Simulation summary

sperrylite (platinum diarsenide); PBEsol; shear modulus (Hill average) 92.21 GPa; Young's modulus (Hill average) 231.2 GPa; elastic constant C11 326.3 GPa; elastic constant C12 71.82 GPa; elastic constant C44 74.17 GPa
Ru (ruthenium), +2.25% (0001) biaxial strain; GFN1-xTB (tight binding); volume 14.6 Å³/atom; vs expt.: unstrained Ru (P63/mmc): volume 13.55 Å³/atom (diffraction)